crystal; symmetry; system; theory; remark; result; expt.
Au₆CsFrSe₄; C2/m, #12; -; SCAN; doubtful: it includes the strain energy of another functional's geometry; energy of mixing ΔE_mix (reference states: FrAu₃Se₂ and CsAu₃Se₂, both in space group P3̄m1) 0.185 meV atom⁻¹; -
AsPt₅Zn; P4/mmm, #123; neutral native Pt interstitial (Ptᵢ), 28-atom cell; r2SCAN meta-GGA; -; maximum host-atom displacement 0.457 Å; -
Rh₂YZn₂; P4/mbm, #127; (100) slab, 10.8 Å film; PET-MAD-S 1.6 (machine-learned potential); -; γ_surf 1.84 J m-2; -
GaSbSn₂; I4̄2d, #122; substitutional In on the Ga site (In_Ga), 1 in 8; r2SCAN meta-GGA; -; "length of lattice vector a 6.392 Å; lattice parameter c 12.83 Å; average bond length at the dopant site (4 nearest neighbors) 2.787 Å; ΔV_atom/V_atom 1.330 %"; -
FeGa₆Y₂; Fm3̄m, #225; (111) slab, 14.8 Å film; r2SCAN meta-GGA; -; magnetic moment per atom 0.26 Bohr magnetons per atom; -
AlNaO₆TaTi; R3, #146; -; SevenNet-0 (machine-learned potential); -; formation energy -2.72 eV atom⁻¹; -
AlGa₂; P4/mmm, #123; neutral Ga on the Al site (Ga_Al), 54-atom cell, Ga-rich; PBEsol+D3(BJ); -; defect formation energy 0.23 eV; -
AgAuPd₂Sn₄; P3̄m1, #164; neutral Au-site vacancy (V_Au), 32-atom cell, from the pure elements; PET-OMat-S (machine-learned potential); -; defect formation energy 0.91 eV; -
Cu₅LaY₄; P4/mmm, #123; substitutional Lu on the Y site (Lu_Y) (site 2 of 2), 1 in 16; DFT (PBEsol); -; density of electronic states g(E) within roughly 0.4 eV on either side of the Fermi level 0.769 states/eV per atom; -
CsCuF₃; I4/mcm, #140; -; r2SCAN meta-GGA; -; "length of lattice vector a 6.472 Å; lattice parameter c 7.842 Å"; -
NaCl-type plutonium monoselenide; -; -; MACE-MPA-0 (machine-learned potential); -; cell volume per atom 25.3 Å³/atom; volume 24.05 Å³/atom (diffraction)
C₆Hf₃Nb₂Ta; C2/m, #12; (010) slab, 9.6 Å film; r²SCAN+SOC; -; vacuum work function 3.57 eV; -
Pt₂SSe₅Ti; P3m1, #156; substitutional Sb on the S site (Sb_S), 1 in 4; r²SCAN+D3(BJ); -; density of electronic states g(E) within roughly 0.4 eV on either side of the Fermi level 0.293 states/eV per atom; -
Fe₄MoTa; P3̄m1, #164; -; DFT (PBEsol); doubtful; magnetic moment per atom 0.27 Bohr magnetons per atom; -
CoSn₂Ta₆; P31m, #157; -; HSE06 hybrid DFT; -; density of electronic states g(E) within roughly 0.4 eV on either side of the Fermi level 0.419 states/eV per atom; -
CoFe₃Mn; Imm2, #44; -; mBEEF; -; "density of electronic states g(E) within roughly 0.2 eV on either side of the Fermi level 1.090 states/eV per atom; spin polarization near EF -28.02 %; largest local spin magnetic moment μ_spin 2.852 Bohr magnetons"; -